First-principles data

A neutral vacancy on the S sublattice in pyrite-type ruthenium disulfide [Pa$\bar{3}$, no. 205] (supercell of 24 atoms) was studied in HSE06@PBE, where its calculated largest spacing between adjacent energy levels near the Fermi level equals 1.086 eV and its calculated HOMO-LUMO energy gap ΔE$_{HL}$ equals 1.086 eV. Experiment gives undoped RuS2 (laurite, Pa-3) a band gap of 1.4 eV (approximate value).

Within HSE03, scandium indium gallium oxide (Sc$_{2}$InGaO$_{6}$) [R3, no. 146] is found to have a calculated largest spacing between adjacent energy levels near the Fermi level of 5.234 eV and a calculated HOMO-LUMO energy gap ΔE$_{HL}$ of 5.234 eV.

A N-on-O substitution (4-fold site) in strontium zirconium titanium oxide (Sr$_{2}$ZrTiO$_{6}$) [I4/m, no. 87] (x_N = 8.33%) was studied in GGA-PBEsol, where its calculated largest spacing between adjacent energy levels near the Fermi level equals 1.449 eV and its calculated HOMO-LUMO energy gap ΔE$_{HL}$ equals 0.000 eV.

Within LDA, neutral interstitial O in scandium indium gallium nitride (Sc$_{2}$In$_{2}$GaN$_{5}$) [R3m, no. 160] (supercell of 30 atoms) is found to have a calculated largest spacing between adjacent energy levels near the Fermi level of 1.667 eV and a calculated HOMO-LUMO energy gap ΔE$_{HL}$ of 1.667 eV.

GeSi$_{5}$N$_{8}$ [I$\bar{4}$, no. 82] was studied in r²SCAN, where its calculated largest spacing between adjacent energy levels near the Fermi level equals 4.444 eV and its calculated HOMO-LUMO energy gap ΔE$_{HL}$ equals 4.444 eV.

Within r2SCAN+D3(BJ)-ATM, a neutral vacancy on the In sublattice (site 2 of 3) in In$_{3}$GaSe$_{2}$S$_{2}$ [P3m1, no. 156] (+1.5% biaxial strain in the (0001) plane, 32-atom supercell) (remark: doubtful: the moment doesn't fit the electron count, so bands are partly filled on this k-mesh) is found to have a calculated largest spacing between adjacent energy levels near the Fermi level of 0.308 eV and a calculated HOMO-LUMO energy gap ΔE$_{HL}$ of 0.000 eV.

Within HSE06@PBE, a sheet of Bi2Sb2SeS3Te2 is found to have a calculated largest spacing between adjacent energy levels near the Fermi level of 1.490 eV and a calculated HOMO-LUMO energy gap ΔE$_{HL}$ of 1.490 eV.

Within rSCAN, Fe$_{2}$Se$_{3}$O$_{9}$ [P6$_{3}$/m, no. 176] (remark: not the ground state) is found to have a calculated largest spacing between adjacent energy levels near the Fermi level of 1.232 eV and a calculated HOMO-LUMO energy gap ΔE$_{HL}$ of 1.232 eV.

Within r²SCAN, tungsten molybdenum selenide (WMoSe$_{4}$) [P$\bar{3}$m1, no. 164] is found to have a calculated largest spacing between adjacent energy levels near the Fermi level of 0.982 eV and a calculated HOMO-LUMO energy gap ΔE$_{HL}$ of 0.982 eV. Experiment gives Mo0.5W0.5Se2 (monolayer, P63/mmc) an optical gap of 1.65 eV (monolayer, 12 K, photoluminescence).

Within GFN1-xTB (tight binding), 3C-silicon carbide is found to have a calculated largest spacing between adjacent energy levels near the Fermi level of 1.929 eV and a calculated HOMO-LUMO energy gap ΔE$_{HL}$ of 1.929 eV. As measured, it has a band gap of 2.39 eV (3C, 298 K).

Within LAK, neutral Cd on the Te site in Cd$_{2}$SeTe [P$\bar{4}$m2, no. 115] (supercell of 32 atoms) is found to have a calculated largest spacing between adjacent energy levels near the Fermi level of 1.044 eV and a calculated HOMO-LUMO energy gap ΔE$_{HL}$ of 1.044 eV.

Within GGA-PBE, In2AlN3 [P-3m1] is found to have a calculated largest spacing between adjacent energy levels near the Fermi level of 0.699 eV and a calculated HOMO-LUMO energy gap ΔE$_{HL}$ of 0.699 eV.

Within GGA-PBE, a neutral vacancy on the Sc sublattice (next to 3 Se and 3 Te) in a sheet of BiSc$_{3}$Se$_{2}$Te$_{3}$S (supercell of 20 atoms) (remark: doubtful: the cell, or its vacuum, may be too small for this result) is found to have a calculated largest spacing between adjacent energy levels near the Fermi level of 0.683 eV.

Neutral Mg on the La site (10-fold site) in La$_{4}$MgOS$_{6}$ [P6$_{3}$mc, no. 186] (supercell of 24 atoms) was studied in HSE, where its calculated largest spacing between adjacent energy levels near the Fermi level equals 3.554 eV and its calculated HOMO-LUMO energy gap ΔE$_{HL}$ equals 0.000 eV.

Within LDA, cubic perovskite strontium hafnate is found to have a calculated largest spacing between adjacent energy levels near the Fermi level of 3.527 eV and a calculated HOMO-LUMO energy gap ΔE$_{HL}$ of 3.527 eV. Experimentally, SrHfO3 (Pm-3m) has a band gap of 6.1 eV (cubic perovskite).

Sn$_{4}$S$_{7}$Se [R3m, no. 160] was studied in GGA-PBE, where its calculated largest spacing between adjacent energy levels near the Fermi level equals 0.976 eV and its calculated HOMO-LUMO energy gap ΔE$_{HL}$ equals 0.976 eV.

An In-on-Zn substitution in magnesium zinc oxide (Mg$_{3}$Zn$_{2}$O$_{5}$) [I4/mmm, no. 139] (x_In = 10%) was studied in r²SCAN, where its calculated largest spacing between adjacent energy levels near the Fermi level equals 2.483 eV and its calculated HOMO-LUMO energy gap ΔE$_{HL}$ equals 0.000 eV.

A neutral Cl vacancy (5-fold site) in Na2MnCl4 [Pbam] (28-atom cell) was studied in HSE (remark: doubtful: the moment doesn't fit the electron count, so bands are partly filled on this k-mesh), where its calculated largest spacing between adjacent energy levels near the Fermi level equals 4.329 eV, its calculated HOMO-LUMO energy gap ΔE$_{HL}$ equals 0.000 eV, its net μ$_{spin}$ per cell equals 19.5 μB and its max. atomic spin moment m$_{s}$ equals 4.496 μB.

Within r²SCAN, a neutral Zn-on-S antisite in Zn4SSeTe2 [Cm] (32-atom cell) is found to have a calculated largest spacing between adjacent energy levels near the Fermi level of 0.797 eV.

A neutral S self-interstitial in cadmium zinc sulfide (CdZnS$_{2}$) [P3m1, no. 156] (supercell of 32 atoms) was studied in HSE, where its calculated largest spacing between adjacent energy levels near the Fermi level equals 2.271 eV and its calculated HOMO-LUMO energy gap ΔE$_{HL}$ equals 2.271 eV.

Within GGA-PBEsol, SiGe3N4O2 [P1] is found to have a calculated largest spacing between adjacent energy levels near the Fermi level of 3.269 eV and a calculated HOMO-LUMO energy gap ΔE$_{HL}$ of 3.269 eV.

Within HSEsol, a neutral vacancy on the S sublattice (next to 2 Hf and 1 Zr) in a sheet of hafnium zirconium sulfide (Hf$_{2}$ZrS$_{6}$) (supercell of 27 atoms) is found to have a calculated largest spacing between adjacent energy levels near the Fermi level of 1.855 eV, a calculated HOMO-LUMO energy gap ΔE$_{HL}$ of 0.354 eV and a max. atomic spin moment m$_{s}$ of 0.205 μB.

A neutral vacancy on the Te sublattice in zinc telluride [Imm2, no. 44] (-3% biaxial strain in the (110) plane, 32-atom supercell) was studied in PBE0@PBE, where its calculated largest spacing between adjacent energy levels near the Fermi level equals 2.922 eV and its calculated HOMO-LUMO energy gap ΔE$_{HL}$ equals 2.922 eV. Experimentally, undoped ZnTe (F-43m) has a band gap of 2.26 eV.

InGa3Se4 [P3m1] was studied in HSE, where its calculated largest spacing between adjacent energy levels near the Fermi level equals 1.528 eV and its calculated HOMO-LUMO energy gap ΔE$_{HL}$ equals 1.528 eV.